DFT results

| Formula | Symmetry | Case | Functional | Remark | Result | lab value |
|---|---|---|---|---|---|---|
| TaTi3Si2Ge2 | Pmmm, no. 47 | - | r2SCAN | - | atomic volume 15.6 Å³ per atom | - |
| AlGa3In2P6 | Cm, no. 8 | under biaxial strain of -0.8% in the (100) plane | PET-MAD-S 1.6 (machine-learned potential) | - | strain energy 1.332 meV per atom; ⟨σ_∥⟩ (tension positive) -1.240 GPa | - |
| HfZrSe4 | - | sheet | rSCAN | doubtful | conduction-band effective mass 0.32 m_e | - |
| 4H-silicon carbide | - | starting from the P63mc structure | PBEsol | - | formation energy per atom -0.27 eV per atom | formation enthalpy = -66.6 kJ/mol (4H) |
| wurtzite cadmium selenide | P63mc, no. 186 | - | PET-OMAD-S (machine-learned potential) | - | atomic volume 28.2 Å³ per atom | volume = 28.05 Å³/atom (diffraction) |
| TaScB4 | Pmmm, no. 47 | under biaxial strain of -0.5% in the (001) plane | PBE | - | a 3.084 Å; lattice parameter b 3.378 Å; lattice constant c 5.392 Å; density 7.956 g/cc; average nearest-neighbor distance 2.008 Å; shortest B nearest-neighbour distance 1.783 Å | - |
| Nb2YLaO8 | I-4, no. 82 | - | PBE | doubtful | hole conductivity effective mass (directional harmonic mean) 2.194 m_e | - |
| InGaPSb | R3m | - | PBEsol | - | atomic volume 26.9 Å³ per atom | - |
| AlCrNbC | P-6m2, no. 187 | under biaxial strain of +1.6% in the (11-20) plane | AM05 | - | density of electronic states g(E) within roughly 0.2 eV on either side of the Fermi level 0.703 states/eV per atom | - |
| TaBiBa2O6 | P4/mmm, no. 123 | - | PBE | - | atomic volume 16.3 Å³ per atom | - |
| ordered Mo0.25W0.75 | Fm-3m, no. 225 | - | MACE-MPA-0 (machine-learned potential) | - | formation energy per atom 0.00 eV per atom | - |
| CuSe2 | Pnnm | - | PBE+D3(BJ) | - | density of electronic states g(E) within roughly 0.2 eV on either side of the Fermi level 0.486 states/eV per atom | - |
| RuPbSe4 | Cmmm, no. 65 | - | PBE | doubtful | largest on-site spin moment 0.410 μ_B | - |
| HfN | P63/mmc | +1.2% uniaxial strain along [0001] | PBE | doubtful | average band velocity magnitude at E_F 5.001 10⁵ m/s | - |
| CdSnO2 | P21/m | at 8 GPa | PET-MAD-S 1.6+D3(BJ) (machine-learned potential) | - | atomic volume 14.9 Å³ per atom | - |
| Fe2BaS4 | P6322, no. 182 | ε_[11-20] = +2%, uniaxial | PBEsol | - | largest on-site spin moment 2.724 μ_B; strain energy 1.154 meV per atom; stress along the uniaxial loading direction (positive for tension) 0.837 GPa | - |
| ordered AlAs0.25P0.25Sb0.5 | Pm, no. 6 | - | r2SCAN | - | theoretical energy band gap 1.00 eV | - |
| GeSiN2O | Cc, no. 9 | 43% unlike-species pairs, Cc ordering | HSE06+D3(BJ) | doubtful: it includes the strain energy of another functional's geometry | configurational energy (P21 ordering taken as zero) 8.816 meV per atom | - |
| SnSi2Ge3 | C222, no. 21 | (001) biaxial strain, ε_∥ = +2%, ε_⊥ = 0 | PBEsol | doubtful | strain energy 8.866 meV per atom | - |
| yttrium scandate | P63/mmc, no. 194 | under biaxial strain of +2.4% in the (10-10) plane | PBE | - | atomic volume 14.0 Å³ per atom | - |
| Rb2Li2AsBr | R3m | - | PBE | - | atomic volume 38.8 Å³ per atom | - |
| tetragonal silver indium selenide | - | - | PBE | - | bulk modulus B_0 45 GPa | bulk modulus = 42 GPa (chalcopyrite) |
| Mg2Pb3As3 | P4mm | - | PBEsol | - | atomic volume 23.6 Å³ per atom | - |
| thortveitite-type indium disilicate | - | under biaxial strain of -1% in the (001) plane | PET-MAD-S 1.6 (machine-learned potential) | - | atomic volume 11.9 Å³ per atom | unstrained In2Si2O7 (C2/m): volume = 11.89 Å³/atom (300 K, diffraction) |
| TaFeCa2O6 | I4/m, no. 87 | - | RPBE | not the ground state; doubtful: it includes the strain energy of another functional's geometry | formation energy per atom -2.62 eV per atom | - |
| wurtzite CdTe | P63mc | +1% biaxial strain in the (0001) plane | Stillinger-Weber (force field) | without LO-TO splitting | maximum zone-center phonon frequency (no LO-TO splitting) 168 1/cm | unstrained CdTe (F-43m): highest zone-centre phonon = 141 cm⁻¹ (Raman scattering) |
| MoTi4CN4 | Imm2, no. 44 | - | PBE | - | atomic volume 9.8 Å³ per atom | - |
| rock-salt lanthanum phosphide | Fm-3m, no. 225 | - | AM05 | - | G_VRH 45.99 GPa; polycrystalline Young's modulus (Hill) 114.8 GPa; elastic modulus C11 176.2 GPa; elastic modulus C12 25.95 GPa; elastic modulus C44 32.74 GPa; Poisson's ratio (Hill) 0.248 | - |
| KTlCl2 | P-3m1 | on the lattice of KTlBr2 | PBE0@PBE | - | theoretical energy band gap 5.41 eV | - |
| cubic cesium lead fluoride | - | under uniaxial strain of +1.5% in the [001] direction, other dimensions fixed | PET-MAD-S 1.6 (machine-learned potential) | - | strain energy 1.374 meV per atom; stress along the uniaxial loading direction (positive for tension) 1.272 GPa | - |
| Ni3Pt2CoSi6 | P4mm, no. 99 | - | SevenNet-l3i5 (machine-learned potential) | without LO-TO splitting | maximum zone-center phonon frequency (no LO-TO splitting) 460 1/cm | - |
| WHfO4 | Pmn21, no. 31 | (001) biaxial strain, ε_∥ = +2.4%, ε_⊥ = 0 | PET-OMat-S (machine-learned potential) | doubtful: it relaxed to a cell whose proportions differ from the given one's by over 8% | strain energy 21.59 meV per atom; ⟨σ_∥⟩ (tension positive) 10.93 GPa | - |